compound	space group	case	functional	remark	result	experiment
Li7Au2N3	R-3m	-	DFT-HSE06	-	calculated VBM–CBM gap 1.07 eV	-
WHfS3Se	P3m1	-	PBE+D3(BJ)	-	cell volume per atom 19.9 Å^3/atom	-
Ba2LaTaO6	C2/m	-2% biaxial strain in the (001) plane	DFT-PBEsol	-	longest O bond length in the first coordination shell 2.003 Å; ε_⊥ (normal to the (001) plane) 2.086 %	-
Sr2TiPbO6	Fm-3m	-	DFT-PBEsol	-	VRH Poisson's ratio 0.292; v_L (polycrystal) 6.195 km/s; transverse sound velocity v_t of the polycrystalline aggregate 3.359 km/s; Debye temperature derived from elastic moduli 470.3 K	-
Li2TaNbO6	R3	-0.75% axial strain in the [0001] direction	DFT-PBEsol	-	cell volume per atom 10.5 Å^3/atom	-
Ta8C3N5	Pmm2	42% unlike-species pairs, Pmm2 ordering	DFT-PBE	-	formation energy per atom -0.80 eV/atom	-
1T-hafnium(IV) sulfide	-	-1% axial strain in the [11-20] direction	GW (G₀W₀@PBE)	-	calculated direct gap E_g,dir 2.750 eV	-
LiSbMn2O6	P4mm	-	PBE+U	-	net magnetic moment μ 0.60 μB/atom	-
HfZr2TiN4	Cm	-	DFT-PBE	-	calculated VBM–CBM gap 0.00 eV	-
NaH	Fm-3m	+2% biaxial strain in the (001) plane, other dimensions held	DFT-HSE06	-	calculated VBM–CBM gap 4.72 eV	-
AlB2-type magnesium diboride	-	-	PET-OMAD-S (machine-learned potential)	-	cell volume per atom 9.5 Å^3/atom	volume 9.68 Å³/atom (diffraction)
W2Ti2Si3Ge	Pmm2	-2% biaxial strain parallel to (010)	PET-OMat-S (machine-learned potential)	-	energy difference ΔE with respect to the unstrained lattice 9.526 meV per atom; average in-plane stress (tensile positive) -5.913 GPa	-
ordered Hf0.5Ti0.5O2	Pc	-1% axial strain in the [100] direction	GLLB-SC	-	calculated VBM–CBM gap 5.05 eV	Hf0.5Ti0.5O2 (orthorhombic, Pbcn): optical gap 3.42 eV (film, annealed, indirect allowed transition, XPS Hf:Ti 0.38:0.62, optical absorption)
Ga2AlB2N5	Imm2	-	rVV10	-	incompressibility 224 GPa	-
BiSbI6	-	isolated sheet, ε_biax = +0.8% in plane	DFT-PBEsol	-	softest optical mode frequency at q = 0 (negative if unstable) 24.88 cm⁻¹	-
Sr2BiNbO6	Pmm2	-	WC	-	calculated VBM–CBM gap 1.33 eV	-
4H-Au	P63/mmc	-	DFT-r2SCAN	doubtful	mean Fermi velocity ⟨v_F⟩ 14.04 10⁵ m/s	-
LaNdH6	R-3m	+1.5% biaxial strain in the (0001) plane	DFT (LDA)	-	ε_⊥ (normal to the (0001) plane) -0.430 %	-
VFeSb	F-43m	-	DFT-PBEsol	-	incompressibility 179 GPa	-
TiSi	Cmmm	-2.4% uniaxial strain along [001]	PET-MAD-S 1.6 (machine-learned potential)	-	cell volume per atom 14.4 Å^3/atom	-
Sb4S3Se3	-	sheet, +1% biaxial strain in its plane	DFT-r2SCAN	-	calculated direct gap E_g,dir 1.410 eV	-
cassiterite (tin(IV) oxide)	-	-1.6% biaxial strain parallel to (001)	DFT (LDA)	-	calculated VBM–CBM gap 1.01 eV	SnO2 (P42/mnm): band gap 3.6 eV (n-type)
bismuth thiobromide	-	isolated sheet, ε_biax = +1.5% in plane	PET-OMat-S (machine-learned potential)	-	softest optical mode frequency at q = 0 (negative if unstable) -46.97 cm⁻¹	-
Cs2Ge2Br3I3	Cm	-3.6% biaxial strain in the (001) plane	DFT-PBEsol	-	average in-plane stress (tensile positive) -1.854 GPa	-
ordered Mg0.2Zn0.8O	R-3m	-	DFT-r2SCAN	-	formation energy per atom -1.85 eV/atom	-
bismuth scandium oxide	R3c	-	DFT-PBE	-	density ρ 7.103 g/cc; average nearest-neighbor distance 2.120 Å; unit-cell edge length a 5.783 Å; c lattice constant 14.62 Å; mean distance between the scandium site and the 6 closest atoms 2.146 Å	-
scandium orthotantalate	Pnc2	-	r²SCAN+rVV10	-	transverse sound velocity v_t of the polycrystalline aggregate 3.376 km/s; Debye temperature derived from elastic moduli 497.7 K	-
Pb2TiSnO6	Pmm2	-	DFT (LDA)	-	directionally averaged hole effective mass (harmonic mean) 0.533 mₑ	-
Cd3MgS3Se	R3m	-	PET-OMAD-S (machine-learned potential)	-	formation energy per atom -0.80 eV/atom	-
ScInN2	P4/mmm	-	DFT-PBEsol	-	unit-cell edge length a 3.220 Å; c lattice constant 4.607 Å; density ρ 6.529 g/cc; average nearest-neighbor distance 2.277 Å; distance from nitrogen to the closest atom in its first coordination shell 2.277 Å; longest N bond length in the first coordination shell 2.304 Å	-
wurtzite beryllium telluride	-	-	DFT-r2SCAN	-	cell volume per atom 22.7 Å^3/atom	-
cadmium gallium oxide	Cc	-	SevenNet-l3i5 (machine-learned potential)	without LO-TO splitting	highest optical phonon frequency at Γ 712 cm⁻¹	-